rev-vdW-DF2 run on nickel(II) sulfate in Cmcm finished: lattice parameter along the a axis = 5.191 Å, cell parameter along the b axis = 7.846 Å, c lattice constant = 6.279 Å [experimental value: a = 5.155, b = 7.842, c = 6.338 Å (diffraction, on the paper's own axes)]
HSE06+D3 run on diamond cubic Si in Fd-3m finished: highest Γ-point phonon frequency including LO-TO splitting = 543 cm^-1 [experimental value: zone-centre LO phonon 63.8 meV]
PBEsol run on CsCl-type TmCd in Pm-3m finished: longitudinal sound velocity = 3.36 km s⁻¹, shear-wave speed = 1.78 km s⁻¹, characteristic Debye temperature Θ = 200 K
r2SCAN+D4 run on phenacite-type lithium tungsten oxide finished: theoretical bandgap = 5.64 eV [experimental value: optical gap 4.1 eV (direct allowed Tauc fit, UV-Vis Kubelka-Munk Tauc plot)]